DFT results

* Cu₃Sn (No. 221), in the unit cell of Pt₃Sn: PBE density of states within about 0.2 eV of the Fermi level 0.322 states/eV per atom, mean Fermi velocity 10.30 10⁵ m/s
* Cu₂InAlO₄ (No. 164): RPBE electron effective mass 0.51 electron masses
* Fe₂Pt₂Ni (No. 107): PET-OMat-S (machine-learned potential) formation energy -0.08 eV per atom
* WPtSi (Pnma): PBEsol density 15.76 g/cm³, mean distance to the nearest neighbour 2.381 Å, lattice constant a 5.952 Å, lattice constant b 3.974 Å, lattice constant c 7.253 Å, mean distance from the W site to its 15 nearest neighbours 2.905 Å
* Pr3Ni4Pb4 (Immm): PBE (remark: 4f levels left out) calculated gap between filled and empty bands at the mesh's k-points, which can be wider than the band gap (0 if under 0.1 eV) 0.00 eV
* alumotantite (aluminum tantalate), (001)-plane biaxial strain: +0.5%: PBEsol volume 10.1 Å³ per atom; vs experimental value: unstrained AlTaO4 (Pbcn): volume = 10.06 Å³/atom (diffraction)
* RuCo₅ (No. 10), +1% uniaxial deformation along [010], cell otherwise fixed: revPBE magnetic moment 1.45 μB per atom
* BaSrHf₂O₆ (No. 123), (100)-plane biaxial strain: -1%: PBEsol energy relative to the unstrained cell 3.880 meV/atom, mean in-plane stress, positive in tension -4.274 GPa
* InAl₂Sb₃ (No. 156), [11̄00] axis strained uniaxially by +0.5%: GW (G0W0 from PBE) calculated smallest direct gap 0.926 eV
* Pb₃SSe₂ (No. 164): PET-MAD-S 1.6 (machine-learned potential) lowest optical phonon at the zone centre (negative if imaginary) 39.75 cm⁻¹
* Fe₂SbPSe₆, two-dimensional (2D) nanosheet: PBE mean distance to the nearest neighbour 2.353 Å, height between the outermost atoms 3.371 Å, lattice constant a 6.329 Å, mean distance from the Fe site to its 6 nearest neighbours 2.430 Å
* AuSbTe₂ (No. 166): PBE calculated band gap 0.00 eV
* IrNi₃Si₈ (No. 123): MACE-MPA-0 (machine-learned potential) volume 14.0 Å³ per atom
* Ta₂NbN₃ (No. 174): MACE-MPA-0 (machine-learned potential) elastic constant C44 96.02 GPa, Poisson's ratio (Hill average) 0.374, longitudinal speed of sound in a polycrystal 6.388 km/s, transverse speed of sound in a polycrystal 2.865 km/s, elastic Debye temperature 428.0 K
* Hf2Zr3S10, sheet, +2.4% biaxial strain in its plane: PET-MAD-S 1.6 (machine-learned potential) lowest optical phonon at the zone centre (negative if imaginary) 30.24 cm⁻¹
* TiTa₂Nb₃N₆ (No. 8), under +6.75% shear between [001] and [010]: PBEsol mean distance to the nearest neighbour 2.118 Å, shortest distance from Ta to its first shell of neighbours 2.079 Å, longest distance from Ta to its first shell of neighbours 2.255 Å